Bulk modulus, by material and method

cubic perovskite SrFeO3 (Pm-3m). Experiment gives 146 GPa. Calculations give 156 GPa with r²SCAN, 167.8 GPa with HSE and 149.1 GPa with GGA-PBE.

Co2Te3O8 (C2/c). Experiment gives 40 GPa (powder, synchrotron X-ray diffraction in neon). Calculations give 54 GPa with GGA-PBEsol, 54 GPa with r²SCAN and 48 GPa with HSE.

gamma-CsPbI3. Measurements give 14 GPa (powder, synchrotron XRD in a diamond anvil cell) and 27.7 GPa (orthorhombic Pnma, 298 K, synchrotron XRD). Calculations give 13.1 GPa with GGA-PBEsol, 13.13 GPa with PET-MAD-S 1.6 (machine-learned potential) and 12.65 GPa with r²SCAN.

cubic BaF2 (Fm-3m). Experiment gives 58.06 GPa (298 K, ultrasonic), 57 GPa (cubic, polycrystal, 293 K) and 55.5 GPa (single crystal, 295 K, from single-crystal elastic constants). Calculations give 71.9 GPa with DFT-LDA, 53.88 GPa with GGA-PBE and 62.54 GPa with GGA-PBEsol.

alpha-PbO2 (Pbcn). Measurements give 141 GPa (II). Calculations give 104 GPa with GGA-PBE, 125 GPa with r²SCAN and 109.8 GPa with GGA-PBEsol.

corundum-type Co4Nb2O9. Experiment gives 158.2 GPa (equation-of-state fit to high-pressure cell volumes). Calculations give 174 GPa with r²SCAN+U.

Ca(OH)2 (P-3m1). Measurements give 32.2 GPa (single crystal, Brillouin scattering), 37.8 GPa (powder, static compression), 33 GPa and 39.6 GPa (trigonal portlandite (brucite group), single crystal, Brillouin spectroscopy). Calculations give 28.7 GPa with PBE0, 27.6 GPa with GGA-PBE and 38.6 GPa with GGA-PBEsol.

Si (Ia-3). Experiment gives 117 GPa (Si-III (bc8), pressure derivative fixed at 5, compression). Calculations give 84.13 GPa with GGA-PBE, 91.77 GPa with GGA-PBEsol and 92.32 GPa with DFT-LDA.